8H-ZnS, under 12 GPa / DFT (PBEsol) / mean atomic volume: 17.1 A^3/atom; vs experiment: ZnS (8-layer polytype, P63mc) at ambient pressure: volume = 19.71 Å³/atom (diffraction)
CSi₇ (No. 160) / SevenNet-0 (machine-learned potential) / mean atomic volume: 17.5 A^3/atom
V₂TiSi₂C₅ (No. 156) / PET-MAD-S 1.6 (machine-learned potential) / mean atomic volume: 11.3 A^3/atom
Mn₂As₅P₃ (No. 1) / r2SCAN meta-GGA / mean atomic volume: 16.7 A^3/atom